Relaxed structures from a DFT study of interstitial Ti in La2O3 (Ia-3)

They can include metastable forms and reference structures, such as a clean host or a free molecule. Learned potentials proposed many of the starting structures, and made any amorphous part.

A periodic cell (La64O96Ti, charge +4), relaxed in r2SCAN:
161
Lattice="-11.3787 -11.3787 0 -11.3787 0 -11.3787 0 -11.3787 -11.3787" pbc="T T T"
O -12.957 -12.854 -21.491
O -15.911 -15.511 -21.291
O -18.545 -18.243 -21.196
La -14.563 -17.116 -19.918
La -14.12 -11.379 -19.914
Ti -11.096 -11.371 -19.905
La -17.073 -14.257 -19.6
La -11.41 -8.242 -19.554
O -9.994 -10.378 -18.854
O -11.972 -12.557 -18.794
O -18.506 -15.914 -18.665
O -15.522 -12.6 -18.615
O -18.2 -21.167 -18.53
O -15.899 -18.661 -18.538
O -12.948 -9.9 -18.337
O -21.176 -18.581 -18.245
O -15.464 -15.611 -18.212
La -14.206 -19.592 -17.074
La -17.05 -17.075 -17.069
La -19.887 -14.544 -17.069
La -22.736 -17.028 -17.012
La -14.294 -13.973 -16.976
La -17.085 -11.38 -17.042
La -8.44 -8.826 -17.041
La -11.475 -11.235 -16.751
O -15.463 -21.29 -15.892
O -18.655 -18.541 -15.927
O -12.959 -15.605 -15.918
O -9.853 -12.76 -15.91
O -15.451 -9.936 -15.929
O -12.536 -18.662 -15.593
O -18.208 -15.498 -15.604
O -15.884 -13.027 -15.618
O -10.149 -9.714 -15.625
O -12.531 -7.294 -15.613
O -15.598 -18.22 -15.486
O -21.267 -15.914 -15.476
O -9.905 -15.881 -15.483
O -12.876 -12.578 -15.518
O -7.126 -10.195 -15.492
La -17.048 -19.89 -14.553
La -11.351 -14.24 -14.534
La -19.562 -17.067 -14.224
La -13.891 -17.066 -14.222
La -14.556 -11.371 -14.202
La -8.806 -11.372 -14.197
La -3.18 -11.383 -14.247
La -13.894 -5.689 -14.222
La -11.356 -19.893 -13.913
La -17.046 -14.244 -13.892
La -5.677 -14.236 -13.9
La -11.353 -8.505 -13.875
O -9.905 -18.253 -12.97
O -15.596 -15.914 -12.96
O -18.505 -12.561 -12.957
O -7.114 -12.523 -12.968
O -12.802 -10.237 -13.023
O -9.888 -6.841 -12.968
O -12.877 -21.558 -12.926
O -12.531 -15.471 -12.854
O -10.177 -12.966 -12.853
O -15.874 -9.799 -12.86
O -21.529 -13.041 -12.82
O -4.504 -9.728 -12.827
O -6.83 -7.256 -12.843
O -12.533 -4.083 -12.831
O -15.46 -12.842 -12.555
O -9.756 -9.917 -12.552
O -12.934 -7.153 -12.553
O -12.96 -18.529 -12.528
O -18.652 -15.593 -12.519
O -7.256 -15.606 -12.549
O -4.072 -12.821 -12.52
La -2.913 -8.784 -11.469
La -8.546 -19.611 -11.383
La -17.046 -17.06 -11.376
La -11.351 -17.017 -11.409
La -14.2 -14.542 -11.374
La -19.82 -13.934 -11.408
La -8.51 -13.895 -11.374
La -17.005 -11.37 -11.421
La -11.348 -11.387 -11.379
La -5.701 -11.378 -11.402
La -14.189 -8.87 -11.386
La -8.509 -8.211 -11.378
La -11.361 -5.727 -11.432
La -14.256 -3.201 -11.381
O -18.586 -9.914 -10.254
O -9.759 -15.598 -10.216
O -12.932 -12.846 -10.217
O -7.231 -9.909 -10.214
O -15.478 -7.175 -10.238
O -4.086 -7.145 -10.234
O -9.801 -4.173 -10.199
O -10.26 -18.617 -9.925
O -15.895 -15.474 -9.909
O -18.203 -12.97 -9.918
O -6.795 -12.945 -9.921
O -12.512 -9.791 -9.937
O -10.188 -7.255 -9.929
O -12.82 -15.913 -9.803
O -9.885 -12.543 -9.8
O -15.581 -10.226 -9.808
O -4.143 -10.155 -9.83
O -7.128 -6.842 -9.782
O -12.863 -4.626 -9.831
O -0.593 -10.195 -9.648
O -10.002 -0.99 -9.583
La -11.355 -14.219 -8.852
La -17.026 -8.508 -8.899
La -11.415 -3.126 -8.89
La -5.696 -8.499 -8.848
La -8.821 -17.033 -8.552
La -19.26 -11.378 -8.536
La -13.866 -11.38 -8.536
La -8.185 -11.379 -8.536
La -8.825 -5.726 -8.518
La -3.182 -5.641 -8.531
La -11.357 -8.542 -8.216
La -5.642 -2.869 -8.17
O -15.577 -12.533 -7.259
O -9.887 -10.219 -7.271
O -12.823 -6.847 -7.27
O -7.167 -4.513 -7.256
O -4.529 -7.249 -7.157
O -1.483 -6.747 -7.235
O -10.185 -15.503 -7.141
O -12.513 -12.969 -7.133
O -6.797 -9.811 -7.147
O -10.26 -4.14 -7.146
O -7.232 -12.848 -6.857
O -12.936 -9.912 -6.852
O -9.762 -7.162 -6.853
O -4.099 -4.207 -6.832
O -7.205 -1.462 -6.819
La -14.189 -13.893 -5.684
La -11.354 -11.371 -5.692
La -8.516 -8.867 -5.694
La -2.873 -8.177 -5.684
La -11.356 -5.741 -5.663
La -5.698 -5.673 -5.673
La -8.544 -3.142 -5.69
La -17.003 -11.388 -5.649
O -9.76 -12.841 -4.518
O -7.26 -7.151 -4.525
O -1.555 -4.227 -4.514
O -10.184 -9.792 -4.216
O -6.864 -4.074 -4.233
O -4.493 -1.581 -4.212
O -7.116 -10.232 -4.099
O -4.216 -6.846 -4.109
O -12.805 -12.52 -4.046
La -11.354 -14.251 -3.192
La -5.679 -8.516 -3.172
La -8.812 -11.384 -2.873
La -8.198 -5.687 -2.849
O -4.217 -4.532 -1.585
O -6.865 -7.302 -1.463
O -9.852 -9.994 -1.159
La -11.472 -11.517 -0.31
La -5.696 -5.708 -0.022

A periodic cell (La64O96Ti, charge +2, atomic moments summing to 1.7 μB), relaxed in r2SCAN:
161
Lattice="-11.3787 -11.3787 0 -11.3787 0 -11.3787 0 -11.3787 -11.3787" pbc="T T T"
O -12.946 -12.799 -21.453
O -15.915 -15.491 -21.292
O -18.55 -18.235 -21.185
La -14.573 -17.094 -19.906
La -14.186 -11.377 -19.913
Ti -11.417 -11.373 -19.913
La -17.101 -14.256 -19.587
La -11.413 -8.354 -19.585
O -10.051 -10.334 -18.807
O -18.534 -15.921 -18.652
O -12.325 -12.765 -18.623
O -15.644 -12.597 -18.605
O -18.26 -21.166 -18.535
O -15.924 -18.655 -18.529
O -12.944 -9.956 -18.374
O -21.185 -18.543 -18.238
O -15.472 -15.6 -18.216
La -14.23 -19.585 -17.072
La -17.065 -17.063 -17.06
La -19.922 -14.557 -17.067
La -14.217 -13.901 -17.061
La -5.683 -11.376 -17.055
La -8.518 -8.839 -17.063
La -17.111 -11.41 -17.033
La -11.388 -5.672 -17.039
La -11.449 -11.296 -16.866
O -15.497 -21.286 -15.905
O -18.675 -18.54 -15.928
O -12.971 -15.596 -15.923
O -9.828 -12.798 -15.896
O -15.475 -9.941 -15.934
O -12.555 -18.653 -15.594
O -18.239 -15.49 -15.599
O -15.881 -13.014 -15.615
O -10.188 -9.732 -15.602
O -12.559 -7.297 -15.617
O -15.616 -18.221 -15.48
O -21.303 -15.917 -15.479
O -9.917 -15.896 -15.475
O -12.869 -12.559 -15.473
O -7.156 -10.2 -15.489
La -17.073 -19.895 -14.551
La -11.373 -14.234 -14.536
La -19.588 -17.066 -14.225
La -13.907 -17.064 -14.222
La -14.575 -11.385 -14.205
La -8.849 -11.364 -14.207
La -3.196 -11.372 -14.241
La -13.91 -5.687 -14.22
La -11.375 -19.895 -13.911
La -17.068 -14.236 -13.894
La -5.692 -14.224 -13.893
La -11.387 -8.514 -13.879
O -12.871 -21.571 -12.974
O -9.919 -18.236 -12.971
O -15.615 -15.913 -12.963
O -18.533 -12.552 -12.959
O -7.148 -12.527 -12.977
O -12.844 -10.224 -12.988
O -9.925 -6.836 -12.966
O -12.55 -15.478 -12.85
O -21.565 -13.021 -12.844
O -10.209 -12.964 -12.842
O -15.912 -9.802 -12.849
O -4.504 -9.742 -12.833
O -6.863 -7.263 -12.848
O -12.556 -4.079 -12.826
O -12.974 -18.536 -12.523
O -18.672 -15.591 -12.52
O -7.271 -15.602 -12.542
O -15.494 -12.847 -12.538
O -4.096 -12.815 -12.511
O -9.799 -9.911 -12.541
O -12.971 -7.148 -12.543
La -8.556 -19.601 -11.382
La -17.068 -17.072 -11.387
La -11.375 -17.038 -11.399
La -14.227 -14.55 -11.373
La -19.893 -13.911 -11.383
La -8.532 -13.889 -11.374
La -17.063 -11.377 -11.392
La -11.384 -11.384 -11.378
La -5.734 -11.347 -11.415
La -14.227 -8.87 -11.376
La -2.844 -8.854 -11.386
La -8.547 -8.2 -11.383
La -11.387 -5.705 -11.402
La -14.249 -3.169 -11.368
O -9.789 -15.593 -10.221
O -12.967 -12.845 -10.216
O -18.638 -9.914 -10.235
O -7.294 -9.903 -10.219
O -15.499 -7.165 -10.223
O -4.1 -7.158 -10.23
O -9.804 -4.21 -10.21
O -10.242 -18.616 -9.931
O -15.922 -15.481 -9.917
O -18.258 -12.964 -9.91
O -6.827 -12.944 -9.923
O -12.544 -9.795 -9.923
O -10.225 -7.265 -9.92
O -12.845 -15.914 -9.799
O -9.915 -12.541 -9.798
O -15.612 -10.226 -9.798
O -4.269 -10.16 -9.842
O -0.947 -9.987 -9.826
O -7.159 -6.838 -9.795
O -12.876 -4.576 -9.818
O -10.052 -1.037 -9.639
La -11.382 -14.221 -8.858
La -17.065 -8.526 -8.879
La -5.728 -8.503 -8.859
La -11.406 -3.017 -8.861
La -8.857 -17.047 -8.549
La -19.475 -11.377 -8.533
La -13.898 -11.379 -8.53
La -8.21 -11.381 -8.535
La -8.857 -5.709 -8.523
La -3.197 -5.666 -8.54
La -11.386 -8.538 -8.208
La -5.687 -2.855 -8.19
O -15.611 -12.536 -7.266
O -9.916 -10.219 -7.274
O -12.845 -6.844 -7.266
O -7.17 -4.524 -7.261
O -4.54 -7.269 -7.153
O -1.5 -6.798 -7.246
O -10.223 -15.496 -7.148
O -12.544 -12.966 -7.142
O -6.83 -9.815 -7.146
O -10.242 -4.142 -7.138
O -7.288 -12.857 -6.85
O -12.966 -9.913 -6.846
O -9.789 -7.165 -6.849
O -4.118 -4.216 -6.846
O -7.256 -1.464 -6.833
La -14.228 -13.889 -5.688
La -11.38 -11.376 -5.691
La -8.535 -8.867 -5.694
La -2.873 -8.207 -5.697
La -11.375 -5.72 -5.667
La -5.701 -5.679 -5.683
La -8.555 -3.154 -5.688
O -9.796 -12.846 -4.528
O -7.273 -7.153 -4.529
O -1.592 -4.229 -4.521
O -10.213 -9.792 -4.227
O -6.862 -4.088 -4.227
O -4.535 -1.573 -4.219
O -12.843 -12.53 -4.08
O -7.15 -10.228 -4.094
O -4.224 -6.86 -4.116
La -11.386 -14.239 -3.188
La -5.695 -8.531 -3.174
La -8.85 -11.388 -2.863
La -8.205 -5.69 -2.846
O -4.224 -4.519 -1.571
O -6.863 -7.288 -1.463
O -9.83 -9.956 -1.174
La -11.45 -11.456 -0.204
La -5.704 -5.699 -0.005

A periodic cell (La64O96Ti, atomic moments summing to 1.9 μB), relaxed in r2SCAN:
161
Lattice="-11.3787 -11.3787 0 -11.3787 0 -11.3787 0 -11.3787 -11.3787" pbc="T T T"
O -13.039 -12.863 -21.432
O -18.553 -18.199 -21.17
O -15.752 -15.413 -21.242
Ti -14.245 -14.206 -19.909
La -13.943 -11.253 -19.895
La -17.186 -14.229 -19.615
La -11.371 -8.527 -19.57
O -15.566 -12.685 -18.706
O -18.54 -15.941 -18.625
O -12.718 -13.082 -18.567
O -9.931 -10.248 -18.648
O -18.251 -21.165 -18.526
O -15.895 -18.675 -18.525
O -15.349 -15.543 -18.389
O -21.187 -18.539 -18.219
O -12.943 -9.902 -18.184
La -17.069 -22.742 -17.074
La -17.03 -17.059 -17.085
La -11.391 -11.4 -17.061
La -8.545 -8.864 -17.066
La -14.205 -19.589 -17.034
La -11.375 -17.065 -17.04
La -19.915 -14.554 -17.046
La -14.253 -13.926 -16.913
O -15.504 -21.283 -15.898
O -18.633 -18.506 -15.94
O -9.805 -12.844 -15.918
O -15.491 -9.917 -15.92
O -12.962 -15.617 -15.838
O -12.529 -18.653 -15.553
O -18.198 -15.481 -15.611
O -15.955 -12.924 -15.568
O -10.252 -9.821 -15.627
O -12.533 -7.26 -15.615
O -15.602 -18.205 -15.481
O -21.286 -15.907 -15.487
O -12.839 -12.533 -15.454
O -7.169 -10.198 -15.486
O -9.9 -15.899 -15.45
La -17.078 -19.894 -14.557
La -11.363 -14.229 -14.525
La -19.591 -17.062 -14.217
La -13.89 -17.077 -14.186
La -8.87 -11.369 -14.226
La -3.181 -11.356 -14.238
La -14.56 -11.339 -14.187
La -13.891 -5.692 -14.227
La -11.374 -19.918 -13.869
La -17.079 -14.21 -13.872
La -5.704 -14.203 -13.907
La -11.382 -8.52 -13.892
O -15.604 -15.893 -12.958
O -7.154 -12.52 -12.963
O -12.838 -10.2 -12.952
O -12.853 -21.601 -12.943
O -9.906 -18.235 -12.948
O -10.211 -12.962 -12.851
O -18.543 -12.531 -12.944
O -6.85 -7.249 -12.856
O -9.935 -6.839 -12.928
O -12.524 -15.484 -12.814
O -21.626 -12.953 -12.819
O -15.911 -9.786 -12.835
O -4.544 -9.779 -12.838
O -12.524 -4.131 -12.83
O -4.107 -12.811 -12.583
O -9.793 -9.913 -12.553
O -12.972 -7.153 -12.605
O -12.955 -18.532 -12.511
O -18.659 -15.593 -12.544
O -7.278 -15.585 -12.536
O -15.48 -12.83 -12.523
La -14.219 -3.125 -11.488
La -8.532 -19.573 -11.369
La -17.069 -17.05 -11.376
La -11.373 -17.066 -11.361
La -5.697 -17.036 -11.367
La -14.218 -14.549 -11.365
La -19.914 -13.894 -11.382
La -8.553 -13.886 -11.387
La -17.051 -11.362 -11.366
La -11.39 -11.386 -11.382
La -5.683 -11.385 -11.36
La -0.025 -11.375 -11.357
La -2.864 -8.841 -11.384
La -8.533 -8.198 -11.389
La -14.165 -8.817 -11.316
La -11.453 -5.751 -11.275
O -15.608 -7.178 -10.277
O -9.79 -15.605 -10.208
O -12.964 -12.864 -10.21
O -18.648 -9.904 -10.216
O -7.274 -9.912 -10.219
O -4.111 -7.132 -10.225
O -9.793 -4.232 -10.177
O -10.217 -18.659 -9.902
O -15.906 -15.477 -9.908
O -18.227 -12.964 -9.911
O -6.897 -12.959 -9.928
O -12.506 -9.89 -9.897
O -1.175 -9.772 -9.91
O -10.132 -7.287 -9.893
O -12.837 -15.916 -9.78
O -9.928 -12.54 -9.796
O -15.6 -10.211 -9.769
O -4.25 -10.163 -9.787
O -7.134 -6.829 -9.798
O -9.891 -1.114 -9.817
O -12.91 -4.289 -9.629
La -11.379 -14.221 -8.855
La -17.089 -8.532 -8.867
La -5.71 -8.508 -8.861
La -11.236 -2.818 -8.811
La -14.468 -5.878 -8.601
La -8.878 -17.073 -8.523
La -19.568 -11.369 -8.533
La -13.889 -11.384 -8.524
La -8.239 -11.352 -8.54
La -8.838 -5.707 -8.514
La -3.174 -5.687 -8.529
La -11.428 -8.491 -8.242
La -5.686 -2.845 -8.196
O -15.611 -12.542 -7.261
O -9.922 -10.218 -7.265
O -1.462 -6.848 -7.274
O -7.131 -4.534 -7.256
O -6.849 -9.793 -7.152
O -12.833 -6.856 -7.151
O -10.212 -15.478 -7.141
O -12.532 -12.968 -7.137
O -4.526 -7.276 -7.148
O -10.171 -4.1 -7.108
O -7.294 -12.83 -6.85
O -12.971 -9.92 -6.83
O -9.795 -7.144 -6.831
O -4.094 -4.229 -6.836
O -7.274 -1.46 -6.844
La -14.223 -13.888 -5.678
La -11.375 -11.372 -5.69
La -5.697 -11.377 -5.698
La -8.549 -8.864 -5.689
La -2.844 -8.192 -5.673
La -5.681 -5.694 -5.68
La -0.01 -5.677 -5.689
La -8.509 -3.175 -5.665
O -9.789 -12.846 -4.506
O -7.274 -7.16 -4.518
O -1.576 -4.217 -4.525
O -10.215 -9.796 -4.204
O -6.834 -4.113 -4.216
O -4.543 -1.568 -4.235
O -12.841 -12.536 -4.088
O -7.146 -10.245 -4.117
O -4.227 -6.859 -4.096
La -11.373 -14.23 -3.16
La -5.689 -8.537 -3.163
La -8.872 -11.378 -2.829
La -8.195 -5.692 -2.832
O -4.241 -4.509 -1.592
O -6.835 -7.247 -1.446
O -9.817 -9.929 -1.118

A periodic cell (La64O96Ti, charge +1, atomic moments summing to 2.3 μB), relaxed in r2SCAN:
161
Lattice="-11.3787 -11.3787 0 -11.3787 0 -11.3787 0 -11.3787 -11.3787" pbc="T T T"
O -13.061 -12.894 -21.43
O -18.519 -18.199 -21.177
O -15.74 -15.386 -21.243
La -14.511 -17.202 -19.923
Ti -14.217 -14.229 -19.907
La -13.931 -11.249 -19.898
La -17.197 -14.239 -19.621
La -11.366 -8.529 -19.577
O -15.552 -12.706 -18.75
O -18.545 -15.946 -18.63
O -12.7 -13.063 -18.578
O -9.928 -10.246 -18.65
O -18.244 -21.164 -18.538
O -15.896 -18.669 -18.525
O -15.383 -15.559 -18.39
O -21.184 -18.54 -18.227
O -12.94 -9.902 -18.192
La -17.047 -17.069 -17.076
La -19.917 -14.56 -17.056
La -11.387 -11.4 -17.068
La -8.546 -8.867 -17.072
La -14.208 -19.602 -17.047
La -14.233 -13.936 -16.934
O -15.5 -21.284 -15.916
O -18.632 -18.513 -15.944
O -12.955 -15.63 -15.861
O -9.802 -12.848 -15.92
O -15.488 -9.927 -15.936
O -12.529 -18.662 -15.593
O -18.201 -15.488 -15.618
O -15.943 -12.94 -15.592
O -10.254 -9.816 -15.622
O -12.538 -7.262 -15.596
O -15.599 -18.217 -15.491
O -21.286 -15.91 -15.496
O -9.905 -15.918 -15.473
O -12.836 -12.55 -15.467
O -7.169 -10.203 -15.493
La -17.078 -19.903 -14.561
La -11.357 -14.238 -14.534
La -19.58 -17.065 -14.235
La -13.888 -17.083 -14.2
La -14.559 -11.365 -14.217
La -8.871 -11.37 -14.234
La -3.18 -11.357 -14.246
La -13.887 -5.702 -14.229
La -11.372 -19.92 -13.881
La -17.076 -14.218 -13.885
La -5.703 -14.206 -13.914
La -11.381 -8.522 -13.891
O -12.85 -21.606 -12.951
O -9.9 -18.24 -12.956
O -15.604 -15.903 -12.968
O -18.541 -12.536 -12.954
O -7.157 -12.526 -12.974
O -12.848 -10.202 -12.972
O -10.225 -12.948 -12.85
O -15.911 -9.804 -12.853
O -6.864 -7.266 -12.857
O -9.932 -6.813 -12.941
O -12.501 -4.127 -12.855
O -12.524 -15.49 -12.827
O -21.625 -12.958 -12.83
O -4.541 -9.784 -12.848
O -18.66 -15.597 -12.556
O -4.105 -12.817 -12.583
O -9.8 -9.9 -12.555
O -12.951 -18.537 -12.528
O -7.262 -15.596 -12.53
O -15.482 -12.838 -12.541
O -12.959 -7.14 -12.512
La -14.208 -3.136 -11.508
La -8.525 -19.576 -11.377
La -17.073 -17.056 -11.388
La -11.373 -17.07 -11.369
La -5.68 -17.044 -11.378
La -14.218 -14.551 -11.377
La -19.907 -13.888 -11.393
La -8.555 -13.887 -11.399
La -17.064 -11.383 -11.374
La -11.389 -11.369 -11.383
La -5.688 -11.379 -11.378
La -0.023 -11.38 -11.369
La -14.228 -8.873 -11.387
La -2.862 -8.843 -11.394
La -8.544 -8.196 -11.388
La -11.378 -5.681 -11.358
O -15.507 -7.166 -10.253
O -9.789 -15.602 -10.219
O -12.965 -12.836 -10.221
O -18.644 -9.905 -10.221
O -7.284 -9.91 -10.232
O -4.118 -7.139 -10.233
O -9.777 -4.232 -10.206
O -10.206 -18.661 -9.91
O -15.911 -15.481 -9.921
O -18.23 -12.965 -9.919
O -6.892 -12.961 -9.94
O -12.544 -9.789 -9.914
O -1.173 -9.781 -9.919
O -10.231 -7.267 -9.91
O -12.839 -15.91 -9.792
O -9.929 -12.525 -9.807
O -15.609 -10.217 -9.792
O -4.25 -10.175 -9.796
O -7.161 -6.841 -9.81
O -9.902 -1.126 -9.818
O -12.888 -4.367 -9.695
La -11.379 -14.218 -8.866
La -17.082 -8.54 -8.87
La -5.709 -8.512 -8.871
La -11.244 -2.834 -8.821
La -8.223 -11.364 -8.552
La -8.876 -17.075 -8.533
La -19.574 -11.371 -8.539
La -13.895 -11.38 -8.529
La -8.845 -5.713 -8.519
La -3.177 -5.689 -8.54
La -11.363 -8.557 -8.198
La -5.688 -2.851 -8.205
O -15.609 -12.537 -7.276
O -9.909 -10.23 -7.264
O -12.816 -6.895 -7.266
O -1.462 -6.852 -7.278
O -7.138 -4.544 -7.266
O -10.215 -15.481 -7.152
O -6.839 -9.806 -7.162
O -4.528 -7.279 -7.155
O -12.536 -12.966 -7.149
O -10.171 -4.114 -7.128
O -7.286 -12.839 -6.862
O -7.278 -1.465 -6.855
O -12.954 -9.931 -6.834
O -9.785 -7.164 -6.839
O -4.101 -4.231 -6.847
La -11.388 -17.06 -5.699
La -14.227 -13.891 -5.69
La -17.076 -11.374 -5.701
La -11.374 -11.39 -5.684
La -5.687 -11.387 -5.713
La -8.526 -8.878 -5.683
La -2.843 -8.194 -5.682
La -11.375 -5.693 -5.685
La -5.68 -5.696 -5.687
La -8.51 -3.18 -5.674
O -9.785 -12.849 -4.515
O -7.268 -7.168 -4.518
O -1.587 -4.227 -4.526
O -10.207 -9.801 -4.211
O -6.838 -4.116 -4.221
O -4.542 -1.572 -4.241
O -12.843 -12.538 -4.1
O -7.136 -10.256 -4.13
O -4.22 -6.863 -4.097
La -11.371 -14.225 -3.185
La -5.688 -8.542 -3.18
La -8.869 -11.38 -2.836
La -8.191 -5.696 -2.838
O -4.228 -4.517 -1.597
O -6.813 -7.25 -1.447
O -9.817 -9.932 -1.123

A periodic cell (La64O96Ti, charge +3, atomic moments summing to 0.9 μB), relaxed in r2SCAN:
161
Lattice="-11.3787 -11.3787 0 -11.3787 0 -11.3787 0 -11.3787 -11.3787" pbc="T T T"
O -12.947 -12.839 -21.47
O -15.905 -15.507 -21.294
O -18.541 -18.243 -21.193
La -14.565 -17.116 -19.918
La -14.096 -11.378 -19.913
Ti -11.258 -11.376 -19.909
La -17.065 -14.252 -19.593
La -11.391 -8.28 -19.564
O -10.067 -10.331 -18.792
O -18.503 -15.91 -18.661
O -12.028 -12.659 -18.695
O -15.55 -12.6 -18.611
O -18.244 -21.176 -18.542
O -15.91 -18.664 -18.535
O -12.942 -9.919 -18.357
O -21.163 -18.552 -18.244
O -15.45 -15.607 -18.213
La -14.213 -19.59 -17.074
La -17.048 -17.067 -17.065
La -19.891 -14.547 -17.072
La -8.471 -8.83 -17.05
La -22.741 -17.034 -17.026
La -14.247 -13.939 -17.008
La -17.072 -11.389 -17.046
La -11.45 -11.248 -16.774
O -15.476 -21.289 -15.905
O -18.653 -18.539 -15.927
O -12.954 -15.603 -15.919
O -9.829 -12.772 -15.884
O -15.445 -9.937 -15.925
O -12.539 -18.661 -15.595
O -18.215 -15.493 -15.601
O -15.869 -13.029 -15.619
O -10.146 -9.715 -15.594
O -12.532 -7.297 -15.615
O -15.599 -18.22 -15.484
O -21.274 -15.916 -15.481
O -9.906 -15.888 -15.478
O -12.868 -12.573 -15.489
O -7.13 -10.198 -15.492
La -17.053 -19.893 -14.555
La -11.352 -14.237 -14.529
La -3.185 -11.377 -14.252
La -19.566 -17.066 -14.223
La -13.89 -17.066 -14.222
La -14.563 -11.381 -14.193
La -8.809 -11.366 -14.189
La -13.894 -5.69 -14.223
La -11.354 -19.897 -13.917
La -17.05 -14.24 -13.889
La -5.677 -14.233 -13.899
La -11.36 -8.509 -13.87
O -12.869 -21.561 -12.954
O -9.906 -18.246 -12.971
O -15.596 -15.913 -12.961
O -18.512 -12.557 -12.956
O -7.112 -12.525 -12.965
O -12.815 -10.235 -13.005
O -9.896 -6.841 -12.966
O -12.534 -15.473 -12.85
O -21.527 -13.041 -12.852
O -15.892 -9.803 -12.851
O -10.182 -12.964 -12.841
O -4.491 -9.729 -12.827
O -6.836 -7.259 -12.846
O -12.53 -4.084 -12.832
O -12.956 -18.533 -12.527
O -18.651 -15.594 -12.518
O -7.256 -15.606 -12.546
O -15.476 -12.845 -12.537
O -4.068 -12.822 -12.522
O -9.767 -9.914 -12.536
O -12.947 -7.154 -12.548
La -8.55 -19.61 -11.384
La -17.046 -17.066 -11.381
La -11.354 -17.023 -11.404
La -14.206 -14.544 -11.372
La -19.853 -13.926 -11.396
La -8.51 -13.892 -11.372
La -17.04 -11.376 -11.397
La -11.354 -11.384 -11.373
La -5.693 -11.372 -11.397
La -14.207 -8.874 -11.379
La -2.87 -8.816 -11.435
La -8.513 -8.207 -11.377
La -17.072 -5.711 -11.394
La -11.365 -5.726 -11.42
La -14.242 -3.194 -11.379
O -9.765 -15.591 -10.219
O -12.94 -12.844 -10.216
O -18.625 -9.921 -10.235
O -7.24 -9.91 -10.217
O -15.488 -7.179 -10.232
O -4.074 -7.15 -10.234
O -9.789 -4.205 -10.205
O -10.235 -18.6 -9.926
O -15.905 -15.471 -9.912
O -18.247 -12.958 -9.905
O -6.798 -12.946 -9.919
O -12.525 -9.792 -9.929
O -10.194 -7.266 -9.924
O -12.825 -15.91 -9.799
O -9.888 -12.54 -9.795
O -15.594 -10.229 -9.802
O -4.172 -10.159 -9.835
O -7.125 -6.847 -9.786
O -12.864 -4.615 -9.83
O -0.65 -10.098 -9.749
O -10.07 -1.043 -9.65
La -11.358 -14.218 -8.854
La -17.049 -8.527 -8.888
La -5.687 -8.508 -8.856
La -11.393 -3.096 -8.884
La -8.823 -17.032 -8.553
La -19.425 -11.379 -8.533
La -13.876 -11.379 -8.533
La -8.184 -11.38 -8.534
La -8.825 -5.725 -8.517
La -3.185 -5.644 -8.53
La -11.364 -8.542 -8.212
La -5.671 -2.852 -8.182
O -15.591 -12.534 -7.265
O -9.892 -10.222 -7.275
O -12.828 -6.848 -7.269
O -7.163 -4.514 -7.257
O -4.526 -7.254 -7.155
O -1.484 -6.762 -7.239
O -10.191 -15.494 -7.145
O -12.527 -12.97 -7.138
O -6.798 -9.812 -7.149
O -10.238 -4.158 -7.144
O -7.237 -12.848 -6.852
O -9.766 -7.17 -6.851
O -12.944 -9.913 -6.85
O -4.109 -4.204 -6.839
O -7.242 -1.456 -6.833
La -14.208 -13.89 -5.687
La -17.034 -11.38 -5.673
La -11.361 -11.375 -5.695
La -8.514 -8.871 -5.696
La -2.864 -8.187 -5.692
La -11.354 -5.736 -5.665
La -5.695 -5.672 -5.679
La -8.549 -3.145 -5.689
O -9.771 -12.844 -4.534
O -7.259 -7.153 -4.528
O -1.567 -4.228 -4.521
O -10.188 -9.795 -4.228
O -6.86 -4.078 -4.231
O -4.514 -1.574 -4.219
O -12.818 -12.524 -4.063
O -7.115 -10.234 -4.104
O -4.212 -6.852 -4.112
La -11.362 -14.248 -3.199
La -5.679 -8.524 -3.174
La -8.815 -11.39 -2.88
La -8.195 -5.69 -2.849
O -4.212 -4.529 -1.581
O -6.86 -7.3 -1.464
O -9.83 -9.985 -1.183
La -11.45 -11.509 -0.29

A periodic cell (La32O48Ti, charge +4), relaxed in r2SCAN with forces of up to 0.12 eV/Å left:
81
Lattice="0 0 -11.3787 0 11.3787 0 11.3787 0 0" pbc="T T T"
La 2.866 8.829 -11.352
La 11.361 11.285 -11.371
La 8.569 2.482 -11.341
La 5.711 5.676 -11.331
La 2.789 3.046 -11.134
O 1.524 7.132 -10.31
O 9.82 9.899 -10.28
O 7.279 4.191 -10.231
O 4.075 1.402 -10.14
O 1.048 4.134 -9.988
O 10.261 1.52 -9.946
O 9.903 6.801 -9.866
O 6.804 7.211 -9.949
O 4.53 9.794 -9.926
O 7.15 1.123 -9.839
O 4.209 4.455 -9.829
O 1.462 10.183 -9.803
La 5.73 2.794 -8.872
La 11.363 8.505 -8.896
La 2.486 5.736 -8.613
La 8.188 5.669 -8.554
La 8.845 11.36 -8.578
La 3.169 11.297 -8.515
La 11.303 2.861 -8.252
La 5.673 8.525 -8.24
O 1.446 1.2 -7.293
O 9.881 4.528 -7.288
O 4.196 6.851 -7.329
O 7.132 10.227 -7.261
O 6.776 4.131 -7.178
O 1.127 7.241 -7.203
O 10.23 9.818 -7.182
O 4.607 1.52 -7.133
O 1.585 4.251 -6.984
O 9.754 1.458 -6.898
O 7.214 7.13 -6.85
O 4.134 9.899 -6.823
La 2.865 2.608 -5.991
La 8.469 3.167 -5.783
La 5.678 5.747 -5.762
La 2.795 8.201 -5.777
La 11.32 11.35 -5.796
La 11.377 5.658 -5.708
La 8.532 8.839 -5.719
La 5.754 11.317 -5.723
O 1.526 9.942 -4.656
O 9.795 7.15 -4.576
O 7.252 1.444 -4.501
O 10.102 4.071 -4.301
O 4.458 7.246 -4.257
O 3.617 4.077 -4.205
O 7.092 4.604 -4.183
O 6.855 9.748 -4.242
O 9.901 10.255 -4.181
O 1.5 2.037 -4.126
O 1.403 6.934 -4.123
O 4.087 1.491 -3.646
La 11.299 8.565 -3.221
La 5.95 2.862 -3.091
Ti 2.835 2.827 -2.87
La 8.829 5.726 -2.909
La 2.606 11.092 -2.911
La 3.046 5.943 -2.839
La 8.206 11.301 -2.84
La 11.096 2.791 -2.652
La 5.738 8.465 -2.529
O 1.576 4.164 -2.074
O 9.946 1.047 -1.571
O 4.172 3.617 -1.61
O 7.133 6.771 -1.57
O 4.252 10.095 -1.631
O 2.03 1.569 -1.531
O 10.184 7.277 -1.512
O 1.202 9.781 -1.494
O 6.941 1.578 -1.447
O 9.784 4.206 -1.246
O 7.244 9.877 -1.172
O 4.132 7.088 -1.099
La 11.284 5.71 -0.026
La 8.507 8.184 -0.031
La 5.657 11.374 -0.048
